DFT results

Si$_{11}$C [#156]; PBEsol; density of states within about 0.4 eV of the Fermi energy 0.092 states/eV per atom
TiTa$_{4}$NbC$_{6}$ [#156]; PBEsol; density of states within about 0.4 eV of the Fermi energy 0.314 states/eV per atom; VRH shear modulus G 224.6 GPa; modulus of elasticity (Hill average) 547.7 GPa; elastic constant C$_{11}$ 613.6 GPa; elastic constant C$_{12}$ 164.9 GPa; elastic constant C$_{13}$ 200.4 GPa
Ta$_{3}$Fe$_{3}$Ni$_{3}$AlGa$_{2}$ [#44]; PBEsol; density of states within about 0.4 eV of the Fermi energy 0.732 states/eV per atom; spin polarization ratio near the Fermi energy -0.73 %; VRH shear modulus G 56.59 GPa; modulus of elasticity (Hill average) 155.6 GPa; Γ-point frequency of the computational cell's topmost phonon branch 329.4 cm-1; maximum spin magnetic moment on a single atom 0.980 μB
Y$_{3}$Bi$_{5}$O$_{4}$ [#5]; r²SCAN; density of states within about 0.4 eV of the Fermi energy 0.322 states/eV per atom
TaNb2Au6Ga3 [Cmmm]; TM; density of states within about 0.4 eV of the Fermi energy 0.518 states/eV per atom
Cu$_{2}$Ge$_{4}$SbAs$_{5}$ [#8]; PBEsol; density of states within about 0.4 eV of the Fermi energy 0.191 states/eV per atom; VRH shear modulus G 31.30 GPa; modulus of elasticity (Hill average) 81.42 GPa; Γ-point frequency of the computational cell's topmost phonon branch 261.4 cm-1; enthalpy of mixing ΔH$_{mix}$ from the Imm2 end members CuGe$_{2}$As$_{3}$ and CuGe$_{2}$Sb$_{3}$ 15.96 meV/atom; ν (Hill average) 0.301
GdPd2In [Immm]; PBEsol+U; density of states within about 0.4 eV of the Fermi energy 0.564 states/eV per atom; spin polarization ratio near the Fermi energy 2.50 %; maximum spin magnetic moment on a single atom 6.930 μB
Mn$_{2}$AlB$_{2}$ MAB phase; optB88-vdW+SOC; density of states within about 0.4 eV of the Fermi energy 0.583 states/eV per atom; maximum spin magnetic moment on a single atom 0.293 μB; maximum absolute m$_{orb}$ over all atomic sites 0.001 μB [experimental value: ordered moment 0.71 μB (for Mn, at 1.6 K, by neutron diffraction)]
Ni$_{3}$Pd [#69]; PBEsol; density of states within about 0.4 eV of the Fermi energy 1.489 states/eV per atom; spin polarization ratio near the Fermi energy -63.77 %; maximum spin magnetic moment on a single atom 0.717 μB
Ta2VAlN2 [P4/nmm]; r²SCAN; density of states within about 0.4 eV of the Fermi energy 0.385 states/eV per atom
Hg$_{4}$O$_{2}$TeS [#8]; LDA; density of states within about 0.4 eV of the Fermi energy 0.173 states/eV per atom
SnSO [#18]; r2SCAN+rVV10; density of states within about 0.4 eV of the Fermi energy 0.064 states/eV per atom
Hg$_{4}$SiGe$_{3}$Te$_{4}$ [#156]; HSE06; density of states within about 0.4 eV of the Fermi energy 0.189 states/eV per atom
La$_{2}$NiPdMn$_{2}$Ge$_{4}$ [#21]; HISS; density of states within about 0.4 eV of the Fermi energy 0.243 states/eV per atom; spin polarization ratio near the Fermi energy 6.48 %; maximum spin magnetic moment on a single atom 4.350 μB
Ba$_{2}$In$_{6}$BiSb [#38]; LDA; density of states within about 0.4 eV of the Fermi energy 0.466 states/eV per atom
Sn$_{4}$S$_{3}$SeTe$_{4}$ [#156]; rVV10; density of states within about 0.4 eV of the Fermi energy 0.477 states/eV per atom; VRH shear modulus G 9.94 GPa; modulus of elasticity (Hill average) 27.25 GPa; elastic constant C$_{11}$ 64.19 GPa; elastic constant C$_{12}$ 39.22 GPa; elastic constant C$_{13}$ 24.73 GPa